Computed values

Calculations on ordered Mg0.5Zn0.5O [R-3m] (R-3m ordering, 50% unlike pairs) with revTPSS yield a calculated band gap of 2.4 eV. Experimentally, Mg0.5Zn0.5O (alloy, P63mc) has a band gap of 4.5 eV (film).

With r²SCAN, we obtain for YbHfWO6 [P4mm] (remark: doubtful: it includes the strain energy of another functional's geometry) an E_form of -3.1 eV per atom.

Calculations on an atomically thin sheet of SbInSeTe2 with HSE06 (remark: doubtful) yield a VBM depth below vacuum of 5.1 eV.

Calculations on tetragonal BaTiO3 [P4mm] (+3% biaxial strain in the (100) plane, other dimensions held) with B3LYP yield a calculated direct gap E_g,dir of 3.965 eV. Experiment gives unstrained BaTiO3 (tetragonal, P4mm) a smallest direct gap of 3.13 eV (single crystal, 298 K, from k^2 extrapolation, optical absorption edge).

With PBE, we obtain for ordered In0.125Ga0.75Al0.125N [P-42m] (ε_biax = -1.2% in the (001) plane) a volume of 12 Å³/atom.

With PBE, we obtain for A15 Mo3Os [Pm-3n] (+2.4% biaxial strain in the (001) plane) a density of states within about 0.2 eV of the Fermi energy of 1.059 states/eV per atom, an energy relative to the unstrained structure of 30.22 meV atom⁻¹ and an avg. in-plane stress (+ = tension) of 12.26 GPa.

With LDA, we obtain for stannite Cu2HgSiTe4 [I-42m] a volume of 27 Å³/atom.

Calculations on zinc-blende Si0.5Ge0.5 [F-43m] with PBE yield a volume of 22 Å³/atom.

With PBEsol, we obtain for ordered Cd0.5Mg0.5S [P3m1] an E_form of -1.0 eV per atom.

Calculations on Ta2W3CN4 [P3m1] with PBE yield a theoretical density of 15.29 g/cm³, a mean nearest-neighbor separation of 2.202 Å, an a-axis lattice constant of 2.922 Å, a unit-cell parameter c of 14.41 Å and an average of the 6 shortest interatomic distances from the W site of 2.201 Å.

Calculations on MoN [I4/mmm] with PBE+D3(BJ) yield a volume of 11 Å³/atom. As measured, MoN (P63mc) has a volume of 10.01 Å³/atom (diffraction).

Calculations on In4GaAs5 [Imm2] with LDA yield a volume of 26 Å³/atom.

Calculations on MgAuP [P-62m] with PBE yield an E_form of -0.3 eV per atom.

Calculations on TaWCr2P4 [Amm2] (at a pressure of 3 GPa) with rSCAN yield a calculated band gap of 0.0 eV.

Calculations on MnFePd2 [P4/mmm] with r²SCAN (remark: not the ground state) yield a density of states within about 0.2 eV of the Fermi energy of 0.533 states/eV per atom, a Fermi-surface average of v_F of 4.710 10⁵ m/s, a spin polarisation of the electronic states near the Fermi level of -58.23 % and a maximum local spin moment of 4.154 Bohr magnetons.

Calculations on ordered In0.5Ga0.5P [P-4m2] (at the lattice parameters of InGaAs2) with HSE06 yield a calculated band gap of 1.1 eV. Measurements on unstrained In0.5Ga0.5P (phase not stated) find a band gap of 1.8 eV.

Calculations on an atomically thin sheet of CuAlPBr (ε_biax = +1% in plane) with LDA yield a density of states within about 0.2 eV of the Fermi energy of 0.578 states/eV per atom, an energy relative to the unstrained structure of 0.000 meV atom⁻¹ and a mean in-plane stress (σ_xx + σ_yy)/2 (negative in compression) of 0.373 N/m.

Calculations on TiGeO4 [P-421m] (-2.25% biaxial strain parallel to (001), zero out-of-plane strain) with RPBE yield a calculated band gap of 1.7 eV.

With PBEsol+SOC, we obtain for an atomically thin sheet of ordered Sn0.5Ge0.5Se (ε_biax = +2% in plane) (remark: doubtful) a VBM depth below vacuum of 4.8 eV.

With PBE, we obtain for La4Co12Ge [Im-3m] an a-axis lattice constant of 8.237 Å.

Calculations on Pt6TaGeSi [P-6] with PW91 yield a calculated band gap of 0.0 eV.

Calculations on Sc5GaN6 [C2/m] with PBE yield an E_form of -1.6 eV per atom.

Calculations on Re3Mn3Pt2 [P-6m2] with PET-OMat-S (machine-learned potential) yield an elastic modulus C44 of 126.7 GPa.

Calculations on CoAuAs4 [C2/m] with rev-vdW-DF2 yield a theoretical density of 8.444 g/cm³, a mean nearest-neighbor separation of 2.547 Å, an a-axis lattice constant of 11.61 Å, a b of 2.787 Å, a unit-cell parameter c of 7.110 Å and an interaxial angle β in the conventional cell of 108.2 degrees.

With PBE, we obtain for Pb2SnZr3O9 [P-3m1] (at the lattice parameters of Pb2SnTi3O9) a calculated direct gap E_g,dir of 2.086 eV.

With PET-MAD-S 1.6 (machine-learned potential), we obtain for La4N3F3 [P2/m] (ε_biax = -1.5% in the (001) plane) an energy relative to the unstrained structure of 3.164 meV atom⁻¹ and an avg. in-plane stress (+ = tension) of -1.938 GPa.

Calculations on Ga3P2As [P3m1] with PBE+D3(BJ)+SOC yield a calculated direct gap E_g,dir of 1.220 eV.

Calculations on Ti2Sn3O10 [P-421m] with MACE-MPA-0 (machine-learned potential) (remark: without LO-TO splitting) yield a highest phonon wavenumber at q = 0 (without LO–TO splitting) of 733 cm^-1.

With PBEsol, we obtain for Cu2MnSn [Cmcm] (ε_biax = -1.5% in the (100) plane) a volume of 14 Å³/atom. As measured, unstrained Cu2MnSn (Fm-3m) has a volume of 14.72 Å³/atom (diffraction).

With LDA, we obtain for Pb2ScNbO6 (lead scandium niobate) [Pmm2] (remark: doubtful) an electron effective mass of 0.84 m0.

Calculations on elpasolite Rb2KFeF6 with PBE (remark: doubtful) yield an electron effective mass of 9.03 m0.

With PBE, we obtain for Ti2CdPb [Pmmm] (ε_biax = +1.5% in the (001) plane) a lowest zone-center optical phonon frequency (negative if imaginary) of 60.63 cm^-1.